Compound	Symmetry	System	Functional	Remark	Result	lab value
(110) Ni4ZnAl3 surface	P4/mmm	6.1 Å slab	SevenNet-0 (machine-learned potential)	-	surface energy σ 1.26 J m-2	-
Ti2MnRh2CoAl2	P-4m2	iron substitutional on cobalt (FeCo), substituted fraction x = 1/4	TASK	doubtful: the average over energy may be far from the value at the Fermi level itself, and can even change the other way	D(E) averaged from about 0.4 eV below to about 0.4 eV above EF 0.609 states/eV per atom	-
Ti12Zn2AlGa	Fm-3	-	PBEsol	-	cell volume per atom 15.7 Å3/atom	-
CoPtCu	I4mm	-	N12	doubtful: it includes the strain energy of another functional's geometry	heat of formation 0.00 eV atom⁻¹	-
(110) PtAg2Cu3 surface	Pmmm	8.8 Å slab	rMS-RPBEl	-	work function Φ 4.64 eV	-
(010) TaRh2 surface	Cmmm	17.9 Å slab	LDA	-	D(E) averaged from about 0.2 eV below to about 0.2 eV above EF 0.561 states/eV per atom	-
Ba4GaGe7	P-6m2	-	WC	-	D(E) averaged from about 0.4 eV below to about 0.4 eV above EF 0.528 states/eV per atom	-
CrRu2Sn	Fm-3m	-	PBEsol	not the ground state	lattice constant a 6.153 Å; ρ_calc 10.63 g/cc; mean NN distance 2.664 Å; average bond length from Sn to its 8 closest atoms 2.664 Å	a = 6.195 Å (powder XRD)
Mg2Co3Ga	-	(10-10) thin film, ~8 Å thick, indexed on the ordered crystal's axes, outermost Co replaced by Ru	r2SCAN	doubtful	work function Φ 3.85 eV	-
La2Al2Se	-	(11-20) film, about 9 Å thick (on the ordered crystal's own axes), with Y for the outermost La	PBEsol	-	work function Φ 3.86 eV	-
Mo2Co2Ni3Si8	R3m	-	r2SCAN	-	lattice constant a 3.771 Å; c-axis lattice parameter 48.82 Å	-
chalcopyrite-type ZnSiP2	-	lead substitutional on zinc (PbZn), substituted fraction x = 1/8	TASK	doubtful	calculated widest band gap in the vicinity of the Fermi level 0.470 eV	ZnSiP2 (chalcopyrite, I-42d): band gap 2.13 eV (300 K, pseudodirect, undoped)
(010) HfZr2TiN4 surface	C2/m	4.7 Å slab	r2SCAN	-	mean NN distance 2.106 Å; film thickness measured between the outermost atomic centers 3.036 Å; minimum atomic pair distance r_min 2.046 Å	-
WCoNi2	I-4m2	-	PBEsol	-	D(E) averaged from about 0.4 eV below to about 0.4 eV above EF 0.807 states/eV per atom	-
Ru2Al11Pb	P1	middle pair	PBEsol	doubtful: the average over energy may be far from the value at the Fermi level itself, and can even change the other way	D(E) averaged from about 0.4 eV below to about 0.4 eV above EF 0.303 states/eV per atom	-
Sc6BSe5	C2/m	neutral Se vacancy (site 3 of 3), 36-atom cell	PBEsol	-	D(E) averaged from about 0.4 eV below to about 0.4 eV above EF 0.442 states/eV per atom	-
Ca2AgGa3Al4	C222	silicon substitutional on gallium (SiGa) (4-fold site), substituted fraction x = 1/9	HSE03	-	D(E) averaged from about 0.4 eV below to about 0.4 eV above EF 0.229 states/eV per atom	-
(110) columbite-type SnO2 surface	-	3.7 Å slab	PBEsol	-	EA 6.00 eV	SnO2 (rutile, P42/mnm): electron affinity 4.5 eV (approximate, from conduction band minimum versus vacuum)
(11-20) RuCo3Ni3 surface	R3m	6.3 Å slab	SevenNet-0 (machine-learned potential)	-	surface energy σ 2.27 J m-2	-
(010) InAlTe3 surface	P21/c	12.2 Å slab	r2SCAN	-	surface energy σ 0.19 J m-2	-
NiIn2	Fddd	-	PBEsol	-	calculated Eg 0.00 eV	-
AgInSeTe	R3m	I substituting for Te, 1 in 7	PBEsol	-	lattice constant a 4.428 Å; c-axis lattice parameter 21.56 Å; mean dopant-site bond length (CN = 4) 3.146 Å; lattice volume change on a per-atom basis 0.243 %	-
(11-20) TiNbCAs surface	P-3m1	4.9 Å slab	r2SCAN	-	work function Φ 4.15 eV	-
Mg2Y3Au3In	Amm2	-	PET-OMat-S (machine-learned potential)	without LO-TO splitting	maximum zone-center phonon frequency (no LO-TO splitting) 248 cm⁻¹	-